Computed values

crystal	space group	system	functional	result	observed
LuScSb	I4/mmm	-	r²SCAN	density of states within about 0.2 eV of the Fermi level 1.155 states/eV per atom; shear modulus (Hill average) 42.88 GPa; Young's modulus (Hill average) 108.3 GPa; elastic constant C11 111.6 GPa; elastic constant C12 52.83 GPa; elastic constant C13 52.35 GPa	-
MgGaInO4	No. 160	(0001) biaxial strain, ε = +0.8%	optB88-vdW	mean electron effective mass 0.23 m_e	-
IrLaSbO6	No. 162	-	optB88-vdW	density of states within about 0.4 eV of the Fermi level 0.349 states/eV per atom; spin polarisation near the Fermi level -30.13 %; largest spin moment on one atom 0.573 μB	-
Y3P2Bi	P-3m1	-	r²SCAN	volume 25.5 Å³/atom	-
rubidium monouranate	No. 139	-	GGA-PBEsol	formation energy -2.66 eV/atom	formation enthalpy = -1922.7 kJ/mol (298.15 K, solution calorimetry)
ordered NaSi0.75Ge0.25	No. 25	(010) biaxial strain, ε = +1%	WC	calculated band gap 0.00 eV	-
lead tetroxide	No. 55	(001) biaxial strain, ε = +0.5%	HSE06	calculated smallest direct gap 2.657 eV; hole mass (harmonic mean over directions) 0.691 m_e; energy relative to the unstrained cell 0.173 meV/atom; mean in-plane stress, positive in tension 0.332 GPa	-
In2AgAsS2	No. 119	-	r²SCAN	volume 25.9 Å³/atom	-
C10H8BrN3O2	No. 11	(001) biaxial strain, ε = +2%	rVV10	volume 10.8 Å³/atom	unstrained C10H8BrN3O2 (P21/m): volume = 11.20 Å³/atom (250 K, diffraction)
AuBa2S2Br	No. 166	-	BEEF-vdW	hole mass (harmonic mean over directions) 3.501 m_e	-
CrFBr2	Immm	-	rev-vdW-DF2	hole mass (harmonic mean over directions) 1.466 m_e; largest spin moment on one atom 2.860 μB; magnetocrystalline anisotropy (positive for an easy axis) 0.038 meV/atom; magnetocrystalline anisotropy per volume (positive for an easy axis) 0.281 MJ/m³; orbital moment of the most magnetic element -0.003 μB	-
GaCoAu4	No. 65	-	r2SCAN+rVV10	net magnetic moment 0.33 μB/atom	-
dicopper selenide	No. 224	-	SOGGA11	calculated band gap 1.33 eV	Cu2Se (phase not stated): band gap = 1.4 eV
HgSbAs	No. 156	-	LDA	volume 23.9 Å³/atom	-
MgPdLa2Sb2O2	No. 115	-	PBEsol+DMFT	calculated band gap 0.00 eV	-
ordered Cd0.5Hg0.5BeTe2	No. 121	-	mTASK	calculated smallest direct gap 2.207 eV	-